Q: What does r2SCAN meta-GGA give for tetragonal OsRhAl2 (I4/mmm)?
A: The volume is 13.3 Å³ per atom.

Q: What does PBEsol+DMFT at 600 K, paramagnetic give for trigonal YCrBr (P-3m1) (double counting: following, kelvin: 600)?
A: The paramagnet's gap by DMFT is 0.0 eV, the mass enhancement by DMFT is 1.7, the electronic heat capacity coefficient γ by DMFT, per formula unit is 8.4 mJ/(mol K²), the paramagnet's largest lasting local moment along one axis by DMFT is 0.8 μB and the largest instantaneous local moment along one axis by DMFT is 2.29 μB.

Task: estimate the r2SCAN linear response, mean field result for tetragonal rubidium ferrite (I-42d).
Answer: mean-field Néel temperature by linear response 1571 K

Task: estimate the r2SCAN+rVV10 result for rhombohedral NaAgPdBr6 (R3).
Answer: volume 26.3 Å³ per atom

Q: What does r2SCAN+U give for tetragonal Cs2AgMnF6 (I4/mmm)?
A: The volume is 17.5 Å³ per atom.

Task: estimate the r2SCAN+rVV10 result for orthorhombic mercury(II) bromide iodide (P212121).
Answer: shear modulus 5 GPa and Young's modulus 14 GPa

Q: What does r2SCAN meta-GGA give for monoclinic YAs2P3 (P21/m)?
A: The density is 4.23 g/cm³, the energy above competing phases is 35 meV/atom and the cohesive energy is 3.94 eV/atom.

Q: What does r2SCAN meta-GGA give for cubic TaNi2 (Fd-3m) (NSP calculation)?
A: The shear modulus is 106 GPa and the Young's modulus is 277 GPa.

Q: What does r2SCAN+rVV10 give for monoclinic ScTi3N5 (Cm)?
A: The formation energy is -1.80 eV per atom.

Task: estimate the HSE06 hybrid DFT result for tetragonal Ba3NiO5 (I4/mcm).
Answer: band gap by HSE06 0.27 eV

Task: estimate the r2SCAN+U result for orthorhombic YbVO3 (Pnma).
Answer: density 8.24 g/cm³, energy above competing phases -42 meV/atom and states at Fermi level 0.70 per eV per atom

Q: What does r2SCAN+rVV10 give for hexagonal molybdenum(VI) oxide (P63/m)?
A: The density is 3.99 g/cm³, the energy above competing phases is 57 meV/atom and the cohesive energy is 5.67 eV/atom.
Experiment gives MoO3 (rhombic, Pnma) a density of 4.7 g/cm³ and a cohesive energy of 5.5367 eV per atom (0 K).

Q: What does r2SCAN+U give for monoclinic AgTiF6 (C2)?
A: The volume is 14.9 Å³ per atom.
Measurements on AgTiF6 (P-1) find a volume of 14.10 Å³/atom (diffraction).

Task: estimate the r2SCAN meta-GGA result for Sr2Mn2RhSb4 (P4mm).
Answer: net magnetic moment 0.00 μB per atom

Q: What does r2SCAN meta-GGA give for monoclinic BaBeTiO4 (Cm)?
A: The bulk modulus is 72 GPa.

Task: estimate the r2SCAN meta-GGA result for tetragonal Mn4Fe5Co (P4/nmm).
Answer: volume 12.4 Å³ per atom